Computed values

rev-vdW-DF2 gives CoP2 in P2_1/c, #14 a volume of 13.0 Å³/atom.
rVV10 gives orthorhombic perovskite NdScO3 a volume of 13.3 Å³/atom. Experiment gives it a volume of 12.91 Å³/atom (diffraction).
PBE predicts that LiAlO2 in P4_12_12, #92 has a volume of 10.7 Å³/atom. Experimentally, LiAlO2 (P41212) has a volume of 10.43 Å³/atom (345 K, diffraction).
BEEF-vdW gives Ca2N in R-3m a volume of 24.3 Å³/atom. Measurements on it find a volume of 24.02 Å³/atom (298 K, diffraction).
PBE predicts that Bi2ZnB2O7 in Pba2, #32 has a volume of 12.6 Å³/atom. Experimentally, it has a volume of 12.13 Å³/atom (293 K, diffraction).
BEEF-vdW predicts that δ-MoN in P63mc has a volume of 10.2 Å³/atom. As measured, it has a volume of 10.01 Å³/atom (diffraction).
HSEsol gives bixbyite In2O3 in Ia-3, #206 a volume of 12.7 Å³/atom. As measured, it has a volume of 12.94 Å³/atom (diffraction).
BEEF-vdW gives xenotime YPO4 in I41/amd a volume of 12.3 Å³/atom. In experiments on YPO4 (I41/amd), the volume is 11.87 Å³/atom (diffraction).
PBEsol predicts that hashemite (BaCrO4) has a volume of 15.0 Å³/atom. As measured, it has a volume of 15.38 Å³/atom (diffraction).
B3LYP predicts that LaAgSb2 in P4/nmm, #129 has a volume of 28.2 Å³/atom.
revPBE+D3 gives YPtSb in F-43m a volume of 22.9 Å³/atom. When it is measured, the volume is 23.05 Å³/atom (diffraction).
PBE+D3 predicts that Cu3Au-type PdAu3 has a volume of 16.6 Å³/atom.
LDA predicts that Ba2NiWO6 in Fm-3m, #225 has a volume of 12.4 Å³/atom. In the lab, it shows a volume of 13.12 Å³/atom (diffraction).
SCAN gives Ba2SmInTe5 in Cmc2_1, #36 a volume of 37.3 Å³/atom. As measured, it has a volume of 35.76 Å³/atom (153 K, diffraction).
RPBE gives Cs4Ge(P2Se6)2 in Pca2_1, #29 (remark: it relaxed far from the starting structure) a volume of 42.4 Å³/atom. Measurements on Cs4Ge(P2Se6)2 (Pca21) find a volume of 32.01 Å³/atom (293 K, diffraction).
r²SCAN+rVV10 gives antifluorite Na2O a volume of 13.7 Å³/atom. In experiments on it, the volume is 14.25 Å³/atom (diffraction).